1. cubic BaFeO3 (space group Pm-3m), (111) plane strained biaxially by +2.4%, remaining dimensions unchanged: r²SCAN net magnetic moment 0.80 μB per atom [expt.: unstrained BaFeO3 (cubic perovskite, Pm-3m): saturation moment per atom 0.7 μB (powder, in a saturating field, magnetisation)]
2. CoCr2SnO6 (space group R3): TASK net magnetic moment 0.30 μB per atom
3. Ba2LaRuO6 (space group R-3), uniaxial strain ∥ [0001]: +2%, transverse dimensions constant: TASK (remark: not the ground state) net magnetic moment 0.30 μB per atom
4. Co3Ag2Cu (space group C2/m): PBEsol net magnetic moment 0.82 μB per atom